First-principles data

According to r2SCAN+D3(BJ)-ATM, TaNb₂Mo₃Al₂ (C2, no. 5) has a V/N of 16.1 Å³/atom.

At the GFN1-xTB (tight binding) level, GaAl5P5As (Cm) shows a G_VRH of 36.26 GPa, a VRH-averaged elastic modulus E of 92.56 GPa, a Poisson's ratio (Hill) of 0.276, a theoretical Vickers hardness (H_v, empirical model) of 5.475 GPa, a longitudinal wave velocity of the polycrystalline aggregate of 6.494 km s⁻¹ and a polycrystalline transverse sound velocity of 3.610 km s⁻¹.

According to DFT-PBEsol, Mg₂Ge₃S₃Se₂ (R3̄m, no. 166) has a bulk elastic modulus of 70 GPa.

According to mBEEF, Tl₂PdHgBr₆ (C2/m, no. 12) (remark: doubtful) has a direction-averaged hole mass m_h (harmonic mean) of 2.424 m₀.

According to DFT-PBEsol, Cd2HgMgSe4 (Pmm2) (on the lattice of Cd2HgMgS4) has a lowest zone-center optical phonon frequency (negative if imaginary) of -27.86 1/cm.

According to DFT-r2SCAN, CdSnPAs (I212121) (-2% biaxial strain in the (100) plane) has a strain energy E_s of 5.473 meV atom⁻¹ and an average in-plane stress (σ_xx + σ_yy)/2 (tensile > 0) of -1.667 GPa.

At the DFT-r2SCAN level, ordered In₀.₅Al₀.₂₅Ga₀.₂₅As₀.₅Sb₀.₅ (Pm, no. 6) (under biaxial strain of -1.5% in the (001) plane) shows a V/N of 28.1 Å³/atom.

According to GW (G0W0 from HSE06), Ba₂AlNbO₆ (Fm3̄m, no. 225) (lattice fixed to that of Ba₂AlBiO₆) has a calculated electronic band gap of 5.05 eV.

According to DFT-HSE06, Cs2Sn2Cl5I (Amm2) has a calculated electronic band gap of 1.94 eV.

According to DFT-r2SCAN, GaAl₂N₂Sb (Cm, no. 8) has a density of 5.124 g cm⁻³, an average nearest-neighbor distance of 2.047 Å, an a-axis length of 11.92 Å, a b-axis lattice constant of 3.235 Å, a c lattice constant of 5.013 Å and a lattice angle β of the conventional cell of 113.5 degrees.

At the PET-OMAD-S (machine-learned potential) level, ordered Ga₀.₇₅Al₀.₂₅As₀.₂₅Sb₀.₇₅ (P3m1, no. 156) (uniaxially strained by -3% along [112̄0], zero transverse strain) (remark: without LO-TO splitting) shows a top zone-centre optical mode of 332 1/cm.

At the DFT-r2SCAN level, WZ InAs (under biaxial strain of -4.5% in the (0001) plane) (remark: doubtful: the gap is so narrow that the bands may be crossed or inverted) shows a calculated lowest direct bandgap of 0.082 eV. Experimentally, InAs (wurtzite, P63mc) has a band gap of 0.48 eV (nanostructure, 10 K, polarized photocurrent spectroscopy).